{"formula": "orthorhombic SrInGe", "sg": "Pnma", "xc": "MACE-MPA-0 (machine-learned potential)", "lowest zone-center optical phonon frequency (negative if imaginary) [cm^-1]": 17.78}
{"formula": "rhombohedral CsGeCl3", "sg": "R3m", "xc": "PBEsol", "lowest zone-center optical phonon frequency (negative if imaginary) [cm^-1]": 43.09}
{"formula": "ordered WTe0.5Se1.5", "case": "two-dimensional structure", "xc": "r2SCAN", "lowest zone-center optical phonon frequency (negative if imaginary) [cm^-1]": 89.94}
{"formula": "BaZrAg2Sb4", "sg": "P4mm", "xc": "PET-OMAD-S (machine-learned potential)", "lowest zone-center optical phonon frequency (negative if imaginary) [cm^-1]": 45.64}
{"formula": "monoclinic ordered Si0.5Ge0.5", "sg": "Cm", "case": "under 1 GPa", "xc": "GFN1-xTB (tight binding)", "lowest zone-center optical phonon frequency (negative if imaginary) [cm^-1]": 74.84}
{"formula": "tetragonal Ga3AsSb2", "sg": "I-4m2", "xc": "PBEsol", "lowest zone-center optical phonon frequency (negative if imaginary) [cm^-1]": 50.07}
{"formula": "orthorhombic ordered Ta0.5Nb0.5P", "sg": "Imm2", "case": "-1% axial strain in the [010] direction", "xc": "MACE-MPA-0 (machine-learned potential)", "lowest zone-center optical phonon frequency (negative if imaginary) [cm^-1]": 122.2}
{"formula": "hexagonal Rb2Te", "sg": "P6_3/mmc", "case": "under 3 GPa", "xc": "PET-MAD-S 1.6 (machine-learned potential)", "lowest zone-center optical phonon frequency (negative if imaginary) [cm^-1]": 53.03}
{"formula": "cubic NbNiSi", "sg": "F-43m", "xc": "AM05", "lowest zone-center optical phonon frequency (negative if imaginary) [cm^-1]": 263.1}
{"formula": "tetragonal Ti2CuAl", "sg": "P4/mmm", "xc": "EAM (force field)", "remark": "doubtful: it relaxed to a cell whose proportions differ from the given one's by over 8%", "lowest zone-center optical phonon frequency (negative if imaginary) [cm^-1]": 152.6}
{"formula": "trigonal Cd2ZnSeTe2", "sg": "P3m1", "case": "+1.5% equibiaxial strain in (0001), other strain components zero", "xc": "PBEsol", "lowest zone-center optical phonon frequency (negative if imaginary) [cm^-1]": 30.91}
{"formula": "trigonal GaAlNP", "sg": "P3m1", "xc": "PET-OMat-S (machine-learned potential)", "lowest zone-center optical phonon frequency (negative if imaginary) [cm^-1]": 122.7}
{"formula": "fluorite-type CoSi2", "sg": "Fm-3m", "case": "[111] axis strained by -3%, remaining dimensions unchanged", "xc": "GFN1-xTB (tight binding)", "lowest zone-center optical phonon frequency (negative if imaginary) [cm^-1]": 337.6}
{"formula": "Sr2WReO6", "sg": "Fm-3m", "xc": "SevenNet-l3i5 (machine-learned potential)", "lowest zone-center optical phonon frequency (negative if imaginary) [cm^-1]": -170.1}
{"formula": "zircon ThGeO4", "xc": "r2SCAN", "lowest zone-center optical phonon frequency (negative if imaginary) [cm^-1]": 107.3, "⟨ε_∞⟩": 3.724, "polarization-averaged long-wavelength refractive index": 1.930, "refractive index difference n_e − n_o": 0.077, "measured": "refractive index 1.954 (at 589 nm, along c, polarizing microscope)"}
{"formula": "wurtzite AlP", "sg": "P63mc", "xc": "LDA", "lowest zone-center optical phonon frequency (negative if imaginary) [cm^-1]": 103.5}
{"formula": "BiIn3O6", "sg": "R3", "xc": "PBEsol", "lowest zone-center optical phonon frequency (negative if imaginary) [cm^-1]": 106.7, "⟨ε_∞⟩": 5.683, "polarization-averaged long-wavelength refractive index": 2.384, "refractive index difference n_e − n_o": -0.091}
{"formula": "rhombohedral ordered CdSnS0.5Se1.5", "sg": "R3m", "xc": "PET-MAD-S 1.6 (machine-learned potential)", "lowest zone-center optical phonon frequency (negative if imaginary) [cm^-1]": 31.26}
{"formula": "monoclinic Ta2PSbS2", "sg": "Cm", "xc": "PET-OMAD-S (machine-learned potential)", "lowest zone-center optical phonon frequency (negative if imaginary) [cm^-1]": 68.68}
{"formula": "TlSe-type KInS2", "sg": "I4/mcm", "xc": "MACE-MPA-0 (machine-learned potential)", "lowest zone-center optical phonon frequency (negative if imaginary) [cm^-1]": 64.40}
{"formula": "Ag5NS4Cl2", "sg": "Amm2", "xc": "MACE-MPA-0 (machine-learned potential)", "lowest zone-center optical phonon frequency (negative if imaginary) [cm^-1]": 31.74}
{"formula": "MoGeSi", "sg": "I4mm", "xc": "PET-OMat-S (machine-learned potential)", "lowest zone-center optical phonon frequency (negative if imaginary) [cm^-1]": 186.6}
{"formula": "Ge5Si", "sg": "P-3m1", "case": "-3% biaxial strain in the (0001) plane", "xc": "PET-OMAD-S (machine-learned potential)", "lowest zone-center optical phonon frequency (negative if imaginary) [cm^-1]": 37.12}
{"formula": "rhombohedral AgCrSSe", "sg": "R3m", "xc": "MACE-MPA-0 (machine-learned potential)", "lowest zone-center optical phonon frequency (negative if imaginary) [cm^-1]": 39.55}